Simulation summary

According to DFT-PBE, cubic InAg (Pm-3m, #221) has a formation energy of 0.04 eV/atom.
At the DFT (LDA) level, monoclinic FeRuSe4 (P2/m, #10) shows a formation energy of -0.49 eV/atom.
According to MACE-MPA-0 (machine-learned potential), orthorhombic V2RbO5 (Pmmn, #59) has a shear modulus (Hill average) of 20.03 GPa, a Young's modulus (Hill average) of 51.65 GPa, a Poisson's ratio (Hill average) of 0.289, a longitudinal speed of sound in a polycrystal of 4.544 km/s, a transverse speed of sound in a polycrystal of 2.474 km/s and an elastic Debye temperature of 319.8 K.
According to rSCAN, trigonal AlGaInN3 (P3m1, #156) has a volume of 12.4 Å³/atom.
According to PET-OMat-S+D3(BJ) (machine-learned potential), rhombohedral HfSSe (R3m, #160) (+1.2% uniaxial strain along [1-100]) has an energy relative to the unstrained cell of 0.945 meV/atom and a uniaxial stress, positive in tension of 1.215 GPa.
According to DFT (LDA), gallium(III) phosphide has a shear modulus (Hill average) of 55.82 GPa, a Young's modulus (Hill average) of 138.7 GPa, an elastic constant C11 of 141.9 GPa, an elastic constant C12 of 63.63 GPa and an elastic constant C44 of 70.82 GPa. Experimentally, GaP (F-43m) has a shear modulus of 55.3 GPa (isotropic average of measured elastic constants), a Young's modulus of 139 GPa (polycrystal, 298 K), a C11 of 140.5 GPa (cubic), a C12 of 63 GPa (cubic, single crystal, 298 K) and a C44 of 71.2 GPa.
At the SevenNet-0 (machine-learned potential) level, Ba2BiSbS6 (C2/m) (+3% uniaxial strain along [100]) shows a volume of 27.8 Å³/atom.
According to DFT (LDA), a sheet of InGaSe3 (-2% uniaxial strain in its plane, at right angles to a shortest lattice vector) (remark: doubtful) has an electron affinity of 6.02 eV.
At the DFT-PBEsol level, cubic SnRbF3 (Pm-3m, #221) shows a volume of 20.4 Å³/atom. In the lab, SnRbF3 (P21/c) shows a volume of 20.64 Å³/atom (296 K, diffraction).
At the DFT-r2SCAN level, CsLiMoS4 (F-43m) shows a lattice constant a of 10.41 Å, a density of 2.140 g/cm³ and a mean distance to the nearest neighbour of 2.507 Å.
At the PET-MAD-S 1.6 (machine-learned potential) level, CdPbAs2 (P-4m2) (at 4 GPa) (remark: without LO-TO splitting) shows a highest zone-center phonon of 222 cm-1.
According to rev-vdW-DF2, monoclinic PtHfS4 (P2/m, #10) (-3.6% biaxial strain in the (100) plane, other dimensions held) has a theoretical band gap of 0.45 eV.